* mullite-type Bi2Al4O9, biaxially strained by +2% in the (001) plane: PET-OMAD-S (machine-learned potential) energy difference ΔE with respect to the unstrained lattice 7.024 meV atom⁻¹, average in-plane normal stress (+ tensile, − compressive) 4.314 GPa
* rhombohedral PtAuHg2Ge2 (R-3m, no. 166): r2SCAN (remark: doubtful: it includes the strain energy of another functional's geometry) formation enthalpy 0.0 eV per atom
* trigonal FeCoNi (P3m1, no. 156): PBEsol (remark: doubtful) net magnetic moment μ 1.5 μ_B/atom [experimental value: Fe0.333Co0.333Ni0.333 (alloy, Fm-3m): saturation moment per atom 1.702 μB (5 K, SQUID magnetometry)]
* monoclinic GeSi3 (C2/m, no. 12), ε = +1.5% along [100], all other strain components zero: MACE-MPA-0 (machine-learned potential) energy difference ΔE with respect to the unstrained lattice 2.315 meV atom⁻¹, axial stress under uniaxial loading (tensile positive) 2.317 GPa
* hexagonal LaCu2 (P6/mmm, no. 191): PET-OMat-S (machine-learned potential) (remark: without LO-TO splitting) highest phonon wavenumber at q = 0 (without LO–TO splitting) 177 cm⁻¹
* tetragonal LiAuSb (P4/nmm, no. 129): MACE-MPA-0 (machine-learned potential) cell volume per atom 23 Å3/atom
* monoclinic Ge3SeTe2 (C2/m, no. 12), under 2 GPa pressure: PET-OMat-S (machine-learned potential) cell volume per atom 25 Å3/atom
* monoclinic HgSiO3 (C2/m, no. 12): PBE (remark: without LO-TO splitting) highest phonon wavenumber at q = 0 (without LO–TO splitting) 822 cm⁻¹
* YNbO4 (P21/c): r2SCAN (remark: doubtful) electron band mass 0.70 m₀
* RuCuAl4 (P4/mmm): WC electronic DOS in a window of about ±0.2 eV centered on the Fermi energy 0.345 states/eV per atom
* Sr3SO6, sheet: PBE0@PBE calculated E_gap 4.8 eV
* cubic AuAl (Fd-3m, no. 227): MACE-MPA-0 (machine-learned potential) minimum optical phonon frequency ω_min at the Γ point (imaginary modes negative) 72.32 cm⁻¹
* tetragonal LuTaO4 (lutetium tantalate) (P-4m2, no. 115), under 4 GPa pressure: PET-OMAD-S (machine-learned potential) cell volume per atom 11 Å3/atom [experimental value: LuTaO4 (P2/c) at ambient pressure: volume 11.92 Å³/atom (diffraction)]
* RuB2 (Pmmn), -1% uniaxial strain along [001]: r2SCAN minimum optical phonon frequency ω_min at the Γ point (imaginary modes negative) 139.0 cm⁻¹
* Rb2PbO2 (P212121): MACE-MPA-0 (machine-learned potential) (remark: without LO-TO splitting) highest phonon wavenumber at q = 0 (without LO–TO splitting) 489 cm⁻¹
* monoclinic GaAl2N3 (Cm, no. 8), Cm ordered phase, 44% dissimilar pairs: HSE06@PBE calculated E_gap 4.5 eV [experimental value: GaAl2N3 (alloy, P63mc): band gap 4.87 eV (film, optical transmittance and reflectance)]